crystal	space group	system	method	result	lab value
B1 InN	-	-	DFT-PBEsol	density of states within about 0.2 eV of the Fermi level 0.021 states/eV per atom; shear modulus (Hill average) 104.8 GPa; Young's modulus (Hill average) 263.2 GPa; elastic constant C11 287.9 GPa; elastic constant C12 124.9 GPa; elastic constant C44 124.1 GPa	-
V2Te2P	-	two-dimensional structure	DFT-r2SCAN	mean distance to the nearest neighbour 2.505 Å; height between the outermost atoms 6.000 Å; lattice constant a 3.529 Å; mean distance from the V site to its 6 nearest neighbours 2.545 Å	-
Cs3AgO	P63/mmc	(10-10) biaxial strain, ε = -1%	DFT (LDA)	volume 34.7 Å³/atom	-
NiCo2AgAl2	P-4m2	-	SevenNet-0 (machine-learned potential)	lowest optical phonon at the zone centre (negative if imaginary) -98.81 cm⁻¹	-
rock-salt TaC	Fm-3m	+2% strain applied along the [111] axis	rev-vdW-DF2	volume 11.2 Å³/atom	unstrained TaC (Fm-3m): volume 11.04 Å³/atom (diffraction)
V4CrN5	I4/m	at the lattice parameters of Ti4CrN5	LAK	density of states within about 0.2 eV of the Fermi level 0.624 states/eV per atom; spin polarisation near the Fermi level 59.38 %; largest spin moment on one atom 2.838 μB	-
Tl2MnCoBr6	P-3m1	(0001) biaxial strain, ε = +2.25%	PET-OMat-S (machine-learned potential)	volume 32.0 Å³/atom	-
GaAlPSb	R3m	-	DFT-r2SCAN	mean electron effective mass 0.31 m_e	-
HfTiSi2	Pmc21	-3% uniaxial deformation along [010], cell otherwise fixed	revTPSS	theoretical band gap 0.00 eV	-
Sc2InAl3Mg3O12	Cm	+0.5% biaxial strain in the (001) plane	DFT-PBEsol	energy relative to the unstrained cell 0.409 meV/atom; mean in-plane stress, positive in tension 1.434 GPa	-
Ba4Bi2PN	Amm2	-	DFT-PBE	volume 36.1 Å³/atom	-
Mg5Cd2O7	I4/mmm	-	DFT-PBE	volume 11.0 Å³/atom	-